First-principles data

In the lab, unstrained LiNbO3 (R-3c) shows a = 5.138, c = 13.499 Å (diffraction). In the lab, unstrained LiNbO3 (trigonal 3m, R3c) shows a density of 4.64 g/cm³ (single crystal). DFT-PBEsol predicts that paraelectric lithium niobate (ε_[1-100] = +1%, uniaxial) has a lattice constant a of 5.220 Å, a lattice constant c of 13.60 Å, a density of 4.618 g/cm³, a mean distance to the nearest neighbour of 1.978 Å, a shortest distance from Nb to its first shell of neighbours of 1.977 Å and a longest distance from Nb to its first shell of neighbours of 1.983 Å. DFT-PBE predicts that MgZn5O6 [Cm] (+0.8% biaxial strain parallel to (001)) has a mean electron effective mass of 0.18 m_e. MACE-MPA-0 (machine-learned potential) predicts that LiBiO3 [C2/c] has a lowest optical phonon at the zone centre (negative if imaginary) of -44.72 cm⁻¹. DFT-PBEsol predicts that Pt4GeSi3 [R3] (on the lattice of Co4GeSi3) has a density of states within about 0.2 eV of the Fermi level of 0.246 states/eV per atom. revPBE gives PdAgSn8 [C222] a lowest optical phonon at the zone centre (negative if imaginary) of 28.18 cm⁻¹. DFT-PBE predicts that GeSi4 [Imma] has a volume of 21 Å³/atom. MACE-MPA-0+D3(BJ) (machine-learned potential) gives Ga2TeSe [P-3m1] (under biaxial strain of +2% in the (0001) plane, other dimensions fixed) an energy relative to the unstrained cell of 6.011 meV/atom and a mean in-plane stress, positive in tension of 1.705 GPa. When SrMgF4 (Cmcm) is measured, the density is 3.9 g/cm³ (X-ray density, X-ray powder diffraction). DFT-PBEsol predicts that SrMgF4 [R-3m] has a density of 4.017 g/cm³, a mean distance to the nearest neighbour of 2.190 Å, a lattice constant a of 3.871 Å, a lattice constant c of 17.95 Å and a mean distance from the Mg site to its 8 nearest neighbours of 2.236 Å. DFT-PBE predicts that In6AlSb7 [R3] (-3.6% biaxial strain in the (0001) plane) has a lattice constant a of 11.86 Å, a lattice constant c of 11.63 Å, a density of 5.516 g/cm³, a mean distance to the nearest neighbour of 2.757 Å, a shortest distance from Al to its first shell of neighbours of 2.659 Å and a longest distance from Al to its first shell of neighbours of 2.704 Å. PBEsol+SOC predicts that MgZnSSe [Pmm2] (ε_[001] = +1%, uniaxial) has a mean electron effective mass of 0.17 m_e. Experimentally, TaC (Fm-3m) has a = 4.456 Å and a density of 14.65 g/cm³ (NaCl type, X-ray). DFT-PBEsol predicts that B1 tantalum carbide has a lattice constant a of 4.440 Å, a density of 14.65 g/cm³, a mean distance to the nearest neighbour of 2.220 Å and a shortest distance from Ta to another atom of 2.220 Å. When AlN (F-43m) is measured, the highest zone-centre phonon is 646 cm⁻¹ (film, infrared spectroscopic ellipsometry). PET-OMAD-S (machine-learned potential) predicts that B1 aluminum nitride (remark: without LO-TO splitting) has a highest zone-center phonon frequency of 452 cm-1. As measured, Cs2SnCl6 (Fm-3m) has a volume of 30.78 Å³/atom (diffraction). DFT-PBE predicts that vacancy-ordered double perovskite cesium hexachlorostannate has a volume of 35 Å³/atom. When HfO2 (P21/c) is measured, the volume is 11.53 Å³/atom (diffraction). PET-MAD-S 1.6 (machine-learned potential) predicts that HfO2 [P3121] has a volume of 22 Å³/atom. In experiments on Ni (Fm-3m), the volume is 10.94 Å³/atom (293 K, diffraction). DFT-PBE predicts that fcc nickel has a volume of 11 Å³/atom. RPBE+D3 gives Ga2AlBP4 [Pm] (-4.5% biaxial strain parallel to (001)) a volume of 17 Å³/atom.